Calculated properties

In the lab, Cs2AgSbCl6 (Fm-3m) shows a volume of 30.32 Å³/atom (213 K, diffraction).
Q: What does GGA-PBE give for Cs2AgSbCl6 double perovskite?
A: The cell volume per atom is 31.8 Å³ per atom.

Task: estimate the PBE+D3(BJ) result for 3R-MoSe2 in R3m ((0001) biaxial strain, ε_∥ = -3%, ε_⊥ = 0).
Answer: strain energy per atom 27.73 meV per atom and half-trace of the in-plane stress tensor (compression negative) -7.834 GPa

Task: estimate the GGA-PBEsol result for K2TaNbO6 in P4/mmm.
Answer: shear modulus (VRH average) 124.6 GPa, Young's modulus (Voigt–Reuss–Hill average) 308.8 GPa, total energy with respect to the Pmm2 structure 0.60 meV per atom, VRH Poisson's ratio 0.239 and speed of sound (longitudinal, polycrystalline) 7.871 km/s

Q: What does SevenNet-0 (machine-learned potential) give for Pt7NiGe2Si6 in Pm (uniaxial [100] strain of -1.6%)?
A: The strain energy per atom is 1.078 meV per atom and the uniaxial stress (+ tensile, − compressive) is -1.411 GPa.

Q: What does MS2 give for an ultrathin sheet of GeSSe?
A: The conduction-band effective mass is 0.27 m₀.

Q: What does LDA give for an ultrathin sheet of YTe2I2?
A: The ionization potential is 5.79 eV.

Q: What does LDA give for In2GaAsSb2 in Pmn2_1 (uniaxial [100] strain of +2.4%)?
A: The cell volume per atom is 29.9 Å³ per atom.

Q: What does GGA-PBE give for FeSbTe4 in P2/m?
A: The electronic density of states near the Fermi level (within about 0.2 eV) is 0.564 states/eV per atom.